formula; symmetry; case; theory; result; experiment
Cs2TlInBr6; Fm-3m; at 1.5 GPa; HSE06+D3(BJ); computed smallest direct gap 2.813 eV; -
h-BN; P63/mmc; -; rev-vdW-DF2; volume 8.9 Å³ per atom; volume 9.04 Å³/atom (diffraction)